Simulation summary

DD-RSH-CAM gives WHfBaN4 (P21/m) a calculated largest spacing between adjacent energy levels near the Fermi level of 3.292 eV and a calculated ε(lowest unoccupied) − ε(highest occupied) of 3.292 eV.
WC gives Se_Cl in CdCsCl2Br (P4/mmm) (1 out of 12) a M_tot per cell of 1 Bohr magnetons and a largest single-site spin moment (m_max) of 0.770 Bohr magnetons.
PET-MAD-S 1.6 (machine-learned potential) predicts that the (111) facet of L12 Ir3Ti (Pm-3m) (6.6-Å-thick slab) has an E_surf of 2.9 J/m².
WC gives the (110) facet of indium phosphide (18.7-Å-thick slab) a VBM depth below vacuum of 5.1 eV. When it is measured, the ionisation energy is 5.85 eV ((110) face, photoemission).
r²SCAN+D3(BJ)-ATM predicts that Mo10Nb5Zr (I-42m) (two dopants in close proximity) has an electronic density of states near the Fermi level (within about 0.4 eV) of 0.603 states/eV per atom and an E(pair) − E(isolated defects) of 0.002 eV.
HISS predicts that the (110) facet of ZnNi2Mn (Fm-3m) (4.0-Å-thick slab) (remark: doubtful) has a work function Φ of 4.0 eV.
r²SCAN+SOC gives the (111) facet of In2Sc6N (Fm-3m) (10.3-Å-thick slab) an electronic density of states near the Fermi level (within about 0.2 eV) of 1.105 states/eV per atom.
PBEsol predicts that Ti6C3O2 (C2/m) has an electronic density of states near the Fermi level (within about 0.4 eV) of 0.360 states/eV per atom.
HSEsol gives the (100) facet of CoNbP (Pnma) (9.1-Å-thick slab) (remark: doubtful: it includes the strain energy of another functional's geometry) an E_surf of 3.2 J/m².
HSE06 gives W3Ta2 (P4/mmm) a calculated electronic band gap of 0.0 eV.
LAK predicts that La3NbO7 (C2221) (remark: doubtful: it includes the strain energy of another functional's geometry) has a formation energy from the elements of -3.6 eV/atom.
HSE03 gives GaIn6As7 (Cm) a calculated ε(lowest unoccupied) − ε(highest occupied) of 0.175 eV.